First-principles data

LDA gives Fe5Mn3 (No. 229) a calculated energy band gap of 0.00 eV.
PBEsol predicts that CSnTiV (No. 156) (in the GeVCSn lattice) has a magnetic moment of 0.77 μ_B/atom.
r2SCAN predicts that InO3Sc (No. 194) (remark: doubtful: it includes the strain energy of another functional's geometry) has an E_f of -2.79 eV atom⁻¹.
HSEsol gives a sheet of InGaSSe a calculated energy band gap of 2.13 eV.
HSE03 predicts that AlGa2O6Sc (No. 146) has a calculated E_g^dir of 5.638 eV.
r2SCAN gives CsLaS6Ti2 (No. 187) (at 4.5 GPa) a D(E) averaged from about 0.2 eV below to about 0.2 eV above E_F of 0.236 states/eV per atom.
PBEsol gives Al12As9P2Sb (No. 6) (remark: doubtful) an electron band mass of 0.32 mₑ.
In experiments on unstrained SrTiO3 (cubic perovskite, Pm-3m), the highest zone-centre phonon is 546.1 cm⁻¹ (single crystal, 300 K, FTIR reflectivity). PBEsol predicts that cubic strontium titanate (No. 221) (biaxially strained by -2% in the (111) plane) (remark: without LO-TO splitting) has a highest phonon wavenumber at q = 0 (without LO–TO splitting) of 584 cm⁻¹.
PET-OMat-S (machine-learned potential) gives ordered Hf0.5Zr0.5Ni3 (No. 187) an isotropic shear modulus μ (Hill approximation) of 73.85 GPa, a VRH Young's modulus of 194.6 GPa, an elastic modulus C11 of 278.2 GPa, an elastic modulus C12 of 127.4 GPa, an elastic modulus C13 of 120.3 GPa and an elastic modulus C33 of 308.6 GPa.
PBEsol gives Al2N2Sc3Ta3 (No. 38) (+3% strain along the [100] axis, no transverse cell relaxation) a mean nearest-neighbour distance of 2.306 Å, a minimum distance from N to its nearest neighbors of 2.147 Å and a distance from nitrogen to the furthest atom in its first coordination sphere of 2.295 Å.
PBEsol gives Cs4S4Sn (No. 215) (biaxially strained by +2.4% in the (001) plane) a minimum optical phonon frequency ω_min at the Γ point (imaginary modes negative) of 24.38 cm⁻¹, a mean clamped-ion dielectric constant of 3.773, a long-wavelength index of refraction (isotropic average) of 1.942 and a Δn (n_e − n_o) of 0.029.
PBE predicts that EuZnTe2 (R-3m) has a cell length a of 4.359 Å, a lattice parameter c of 21.73 Å, a mass density of 6.582 g/cm3 and a mean nearest-neighbour distance of 3.037 Å.
In the lab, WO3 (P21/c) shows a band gap of 2.7 eV (indirect). HSE06@PBE predicts that ReO3-type tungsten trioxide has a calculated energy band gap of 2.17 eV.
As measured, TiO2 (P42/mnm) has a volume of 10.41 Å³/atom (diffraction). LDA predicts that titanium dioxide (TiO2) (No. 5) has a mean atomic volume of 24.2 Å^3/atom.
PBE gives Y2GaN3 (Cm) an electron band mass of 0.28 mₑ.
PBE gives ordered GaP0.25As0.25Sb0.5 (No. 6) (+2.4% strain along the [100] axis, no transverse cell relaxation) a mean nearest-neighbour distance of 2.508 Å, a minimum distance from P to its nearest neighbors of 2.412 Å and a distance from phosphorus to the furthest atom in its first coordination sphere of 2.492 Å.